Ni2CuSn (I4/mmm), -2% biaxial strain in the (001) plane
functional: SCAN+rVV10
volume: 12.5 Å³/atom
expt.: unstrained Ni2CuSn (Fm-3m): volume 13.05 Å³/atom (diffraction)

In3GaSe3S (R3m)
functional: r2SCAN+D3(BJ)
volume: 27.5 Å³/atom

BiAs3S6 (Pmc21)
functional: r2SCAN+D3(BJ)
volume: 22.9 Å³/atom

GaAuBi2 (R3m), at 1.5 GPa
functional: DFT (r2SCAN)
volume: 31.1 Å³/atom